Computed values

platinum cadmium sulfide (PtCdS₂) in P4/mmm, No. 123 was studied in LDA (VWN), where its density of states N(E) averaged over approximately EF ± 0.2 eV equals 0.326 states/eV per atom and its mean carrier speed at the Fermi energy equals 8.762 10⁵ m/s. Ti2NiCN2 in P3m1 was studied in optB88-vdW, where its density of states N(E) averaged over approximately EF ± 0.2 eV equals 0.525 states/eV per atom. Experimentally, Nb3Pt (Pm-3n) has a volume of 16.96 Å³/atom (diffraction). Cr3Si-type Nb₃Pt was studied in PET-OMAD-S (machine-learned potential), where its V/N equals 16.9 Å³/atom. Within PBEsol, Mn2PtNi5 in Pmmm (-1% uniaxial strain along [100]) is found to have a density of states N(E) averaged over approximately EF ± 0.2 eV of 1.042 states/eV per atom, a near-EF spin polarization of 12.04 %, a largest on-site spin moment of 3.100 μB, an E(ε) − E(0) of 0.669 meV atom⁻¹ and a uniaxial stress (tension positive) of -1.722 GPa. Within PBE+U, LiCoAsO₄ in Pnma, No. 62 is found to have a largest on-site spin moment of 2.720 μB. Within r2SCAN, half-Heusler ThNiSn is found to have a softest optical mode frequency at q = 0 (negative if unstable) of 141.5 cm^-1. Within LDA, PtNi₃Ge₂Si₂ in Pm, No. 6 is found to have a V/N of 13.0 Å³/atom. thallium scandium telluride (TlScTe₂) in R3̄m, No. 166 was studied in TPSS (remark: doubtful: it includes the strain energy of another functional's geometry), where its formation energy from the elements equals -0.96 eV per atom.